Compound, Space group, System, Theory, Remark, Magnetization M [Bohr magnetons per atom], measured
FeCoNi, #107, +2% biaxial strain in the (100) plane, GGA-PBEsol, -, 1.7, "unstrained Fe0.3333Co0.3333Ni0.3333 (alloy, Fm-3m): saturation moment per atom 1.7 μB (5 K, SQUID magnetometry)"
CrCuInAl, #99, -, GGA-PBE, not the ground state, 0.6, -
NiPS₃, #12, +1% biaxial strain in the (001) plane, rev-vdW-DF2, -, 0.0, -
MnFe₂Ni₉, #123, -, GGA-PBE, -, 1.2, -